First-principles data

| Compound | Space group | System | Method | Remark | Result | experiment |
|---|---|---|---|---|---|---|
| monoclinic scandium aluminum nitride Sc2AlN3 | C2/m | - | GGA-PBE | - | electron effective mass m* 0.31 mₑ | - |
| hexagonal titanium palladium germanide TiPdGe | P-62m | (10-10) slab, film thickness 7.6 Å | r²SCAN | - | WF 4.32 eV | - |
| ordered PtGe0.5Si0.5 | - | (001)-oriented slab, thickness t ≈ 11 Å (ordered-cell indices), Pb substitution at the outermost Si sites | HSEsol | doubtful: this k-mesh is coarse for a metal | WF 4.01 eV | - |
| 1T-TaS2 | P-3m1 | - | r2SCAN+D3(BJ) | - | lattice parameter along the a axis 3.364 Å; lattice parameter c 5.916 Å | a = 3.36, c = 5.9 Å (octahedral coordination) |
| trigonal ordered Mg0.5Cd0.5S0.5Se0.5 | P3m1 | neutral cadmium vacancy, 36-site supercell, all Δμ = 0 relative to the elemental phases | r2SCAN+rVV10 | doubtful: it includes the strain energy of another functional's geometry | formation enthalpy 3.96 eV | - |
| hexagonal vanadium niobium nitride VNbN2 | P-6m2 | (11-20) slab, film thickness 8.5 Å | GGA-PBEsol | - | magnetization M 0.15 μ_B/atom | - |
| ordered Ge0.5Si0.5P | - | 2D sheet | PBE+D3 | - | calculated maximum bandgap in the neighbourhood of the Fermi energy 1.715 eV; calculated HOMO-LUMO energy gap ΔE_HL 1.715 eV | - |
| Bi2O3 | P-421c | - | PET-OMAD-S (machine-learned potential) | - | V/N 16.7 Å³/atom | volume = 16.91 Å³/atom (diffraction) |
| cubic beryllium aluminum boride BeAlB | F-43m | - | GGA-PBEsol | - | lattice parameter along the a axis 4.942 Å; D_calc 2.576 g/cm³; nearest-neighbor distance averaged over all atoms 2.140 Å; shortest interatomic distance 2.140 Å | a = 4.93 Å (MgAgAs type) |
| Co3NiHfZrSi4 | P2 | - | MACE-MPA-0 (machine-learned potential) | - | V/N 13.6 Å³/atom | - |
| trigonal Hf4CNS2 | P-3m1 | neutral nitrogen vacancy, periodic cell with 32 atoms | LDA | - | DOS within ~0.4 eV of E_F 0.351 states/eV per atom | - |
| ordered Ta0.5Nb0.5N | - | (010)-oriented slab, thickness t ≈ 12 Å (ordered-cell indices), P substitution at the outermost N sites | GGA-PBE | - | WF 4.90 eV | - |
| monoclinic TiTaGe2Si2 | C2 | (100) slab, film thickness 6.4 Å | GGA-PBEsol | - | specific surface energy 1.96 J/m2 | - |
| monoclinic ordered MoS1.5Te0.5 | Cm | 2D sheet, layer count 2 | r2SCAN+D3(BJ) | - | nearest-neighbor distance averaged over all atoms 2.450 Å; separation of the outermost nuclei along the surface normal 10.06 Å; mean interlayer spacing ⟨d⟩ 6.578 Å | - |
| monoclinic Mn3Co3S2O4 | C2/m | - | GGA-PBEsol | - | magnetization M 0.94 μ_B/atom | - |
| FeB-type MnB | Pnma | (001) slab, film thickness 6.2 Å | GGA-PBE | - | WF 4.74 eV | - |
| orthorhombic Ni-Cu-Sn compound Ni2CuSn | Ama2 | (100) slab, film thickness 8.5 Å | GGA-PBE | - | WF 4.66 eV | - |
| orthorhombic iron cobalt boride Fe3CoB4 | Amm2 | - | GGA-PBE | - | DOS within ~0.4 eV of E_F 0.702 states/eV per atom; spin polarization near the Fermi level -42.20 %; maximum site-projected spin moment 1.170 μB | - |
| orthorhombic RuSbAs | Pmn2_1 | neutral antimony vacancy, 24-atom supercell, -1% in-plane biaxial strain, (010)-oriented in the ordered crystal's frame, pure-element reservoirs | MACE-MPA-0 (machine-learned potential) | - | formation enthalpy 2.32 eV | - |
| trigonal Mo3CrS4Se4 | P3m1 | - | HSE | - | calculated maximum bandgap in the neighbourhood of the Fermi energy 0.213 eV; calculated HOMO-LUMO energy gap ΔE_HL 0.213 eV | - |
| CdZnSe2 | Pmc21 | - | GGA-PBEsol | - | lattice parameter along the a axis 4.118 Å; cell parameter along the b axis 7.204 Å; lattice parameter c 6.791 Å; D_calc 5.535 g/cm³; nearest-neighbor distance averaged over all atoms 2.490 Å; mean bond length at the Zn site for 4-fold coordination 2.453 Å | - |
| hexagonal hafnium nitride HfN | P6_3/mmc | (10-10) slab, film thickness 5.4 Å | GGA-PBEsol | - | WF 3.91 eV | HfN (Fm-3m): work function = 3.7 eV |
| orthorhombic HfGeO4 | Cmmm | (010) slab, film thickness 6.7 Å | GGA-PBE | - | valence band maximum below the vacuum level 7.44 eV | - |
| Zr3C2N | P6322 | - | MACE-MPA-0 (machine-learned potential) | - | G_VRH 142.5 GPa; isotropic Young's modulus in the Voigt–Reuss–Hill (VRH) scheme 352.5 GPa; maximum zone-centre phonon frequency ω_max of the modelled cell 642.7 cm-1; ΔE_mix vs. P63/mmc ZrN and P63/mmc ZrC -41.89 meV/atom | - |